DFT results

When α′-Ag$_3$In (space group Pm$\bar{3}$m) is calculated with LDA (VWN), the density of states within about 0.2 eV of the Fermi level is 0.308 states/eV per atom and the mean Fermi velocity is 11.94 10⁵ m/s. We ran r2SCAN+rVV10 on ZnWF$_6$ (space group P312) (remark: doubtful: a missing or small moment may come from starting with too little spin, or none) and found that its density of states within about 0.2 eV of the Fermi level is 1.641 states/eV per atom. We ran DFT-PBEsol on ScZrRuCo (space group P4mm) (-2.4% biaxial strain in the (100) plane) and found that its density of states within about 0.2 eV of the Fermi level is 0.441 states/eV per atom, its mean Fermi velocity is 3.562 10⁵ m/s, its energy relative to the unstrained cell is 19.59 meV/atom and its mean in-plane stress, positive in tension is -8.146 GPa. We ran WC on NbW (space group Fd$\bar{3}$m) and found that its density of states within about 0.2 eV of the Fermi level is 0.642 states/eV per atom and its mean Fermi velocity is 7.436 10⁵ m/s. When Rh$_3$NiGa$_2$ (space group P$\bar{3}$m1) (+2.25% shear strain between [0001] and [11-20]) is calculated with DFT-PBEsol, the density of states within about 0.2 eV of the Fermi level is 0.931 states/eV per atom, the spin polarisation near the Fermi level is -21.65 %, the largest spin moment on one atom is 0.460 μB, the energy relative to the unstrained cell is 1.370 meV/atom and the shear stress is 1.516 GPa. We ran HISS on Ba$_2$TaSnO$_6$ (space group P4/mmm) and found that its density of states within about 0.2 eV of the Fermi level is 0.082 states/eV per atom. We ran vdW-DF on cubic ReO3 (space group Pm-3m) (at 3 GPa) and found that its density of states within about 0.2 eV of the Fermi level is 0.226 states/eV per atom, its mean Fermi velocity is 8.504 10⁵ m/s, its Drude plasma energy (mean over directions) is 5.622 eV and its resistivity times mean free path, ρλ (mean over directions) is 13.22 10⁻¹⁶ Ω m². Experiment gives ReO3 (Pm-3m) at ambient pressure a plasma energy of 5.5 eV. When InAl$_2$NSb$_2$ (space group Cm) is calculated with DFT-r2SCAN, the density of states within about 0.2 eV of the Fermi level is 0.239 states/eV per atom. We ran DFT-r2SCAN on WPtS3Se (space group Cm) and found that its density of states within about 0.2 eV of the Fermi level is 0.504 states/eV per atom. We ran HSE03 on CoNi$_2$Al$_3$ (space group P$\bar{3}$m1) and found that its density of states within about 0.2 eV of the Fermi level is 0.528 states/eV per atom. We ran DFT-PBEsol on Rh$_2$Ni$_2$Mg$_3$In (space group Fmmm) (+1.5% biaxial strain in the (100) plane) and found that its density of states within about 0.2 eV of the Fermi level is 0.257 states/eV per atom, its energy relative to the unstrained cell is 3.478 meV/atom and its mean in-plane stress, positive in tension is 2.609 GPa. We ran DFT (LDA) on Ni3C (space group R-3c) (-1% uniaxial strain along [11-20]) and found that its density of states within about 0.2 eV of the Fermi level is 0.650 states/eV per atom. We ran DFT-HSE06 on TiPdAl (space group P6$_3$/mmc) and found that its density of states within about 0.2 eV of the Fermi level is 0.457 states/eV per atom. We ran DFT (LDA) on TiGe (space group Imm2) (on the lattice of SnGe) and found that its density of states within about 0.2 eV of the Fermi level is 1.334 states/eV per atom, its spin polarisation near the Fermi level is 27.19 % and its largest spin moment on one atom is 1.077 μB. When Mg2Ta2Ti (space group I4/mmm) is calculated with mBEEF, the density of states within about 0.2 eV of the Fermi level is 0.860 states/eV per atom. We ran TPSS on NbPd$_5$Zn (space group P4/mmm) and found that its density of states within about 0.2 eV of the Fermi level is 0.200 states/eV per atom. We ran r2SCAN+SOC on Li2Cu (space group P4/mmm) (on the lattice of Ag2Cu) and found that its density of states within about 0.2 eV of the Fermi level is 0.358 states/eV per atom. When Cu$_3$Ir (space group I4/mmm) is calculated with DFT-HSE06, the density of states within about 0.2 eV of the Fermi level is 0.244 states/eV per atom, the mean Fermi velocity is 3.074 10⁵ m/s, the shear modulus (Hill average) is 55.94 GPa, the Young's modulus (Hill average) is 152.4 GPa, the elastic constant C11 is 215.2 GPa and the elastic constant C12 is 172.9 GPa. When Y$_3$Rh$_2$Ag (space group P4/mmm) is calculated with DFT-r2SCAN, the density of states within about 0.2 eV of the Fermi level is 0.588 states/eV per atom, the Drude plasma energy (mean over directions) is 4.879 eV, the Drude plasma energy (in the basal plane) is 5.016 eV, the Drude plasma energy (along c) is 4.593 eV, the resistivity times mean free path, ρλ (mean over directions) is 12.74 10⁻¹⁶ Ω m² and the resistivity times mean free path, ρλ (in the basal plane) is 11.67 10⁻¹⁶ Ω m². We ran DFT (LDA) on V$_6$GaSb (space group Pm$\bar{3}$) (on the lattice of V6SnSb) and found that its density of states within about 0.2 eV of the Fermi level is 1.718 states/eV per atom. When LaAuCu$_2$ (space group R3m) is calculated with DFT-HSE06, the density of states within about 0.2 eV of the Fermi level is 0.513 states/eV per atom and the mean Fermi velocity is 4.870 10⁵ m/s. We ran DFT-PBEsol on TiNiAl$_2$ (space group Cmcm) (on the lattice of ScNiAl2) and found that its density of states within about 0.2 eV of the Fermi level is 0.707 states/eV per atom. We ran rev-vdW-DF2 on Ba$_3$InO (space group Pm$\bar{3}$m) (+3% biaxial strain in the (001) plane, other dimensions held) and found that its density of states within about 0.2 eV of the Fermi level is 0.999 states/eV per atom. When delta-WN (space group P$\bar{6}$m2) (+2% biaxial strain in the (10-10) plane) is calculated with DFT-HSE06, the density of states within about 0.2 eV of the Fermi level is 0.451 states/eV per atom, the mean Fermi velocity is 8.121 10⁵ m/s, the energy relative to the unstrained cell is 20.97 meV/atom and the mean in-plane stress, positive in tension is 15.94 GPa. When CaPd$_2$Ge$_2$ (space group I4/mmm) is calculated with DFT (LDA), the density of states within about 0.2 eV of the Fermi level is 0.516 states/eV per atom. We ran BLYP on Hf$_3$Fe$_2$Ni (space group P4/mmm) (+3% uniaxial strain along [100]) and found that its density of states within about 0.2 eV of the Fermi level is 0.951 states/eV per atom and its uniaxial stress, positive in tension is 5.044 GPa. When Ca$_2$AuAl$_7$ (space group P$\bar{4}$m2) is calculated with DFT-PBEsol (remark: doubtful), the density of states within about 0.2 eV of the Fermi level is 0.193 states/eV per atom. We ran HISS+SOC on Pt3AuZn4 (space group P4/mmm) and found that its density of states within about 0.2 eV of the Fermi level is 0.208 states/eV per atom. We ran DFT-HSE06 on Lu$_4$SnN$_2$S (space group P$\bar{6}$m2) and found that its density of states within about 0.2 eV of the Fermi level is 0.246 states/eV per atom. When Ba$_3$CoO$_6$ (space group C2/m) (on the lattice of Ba3IrO6) is calculated with optPBE-vdW, the density of states within about 0.2 eV of the Fermi level is 0.816 states/eV per atom, the spin polarisation near the Fermi level is -98.22 % and the largest spin moment on one atom is 1.485 μB. We ran DFT (LDA) on CaMgSi$_2$Al (space group I$\bar{4}$m2) and found that its density of states within about 0.2 eV of the Fermi level is 0.391 states/eV per atom. We ran DFT-PBEsol on Ta$_2$V$_3$Mn (space group R$\bar{3}$m) (on the lattice of Zr2V3Mn) and found that its density of states within about 0.2 eV of the Fermi level is 0.493 states/eV per atom.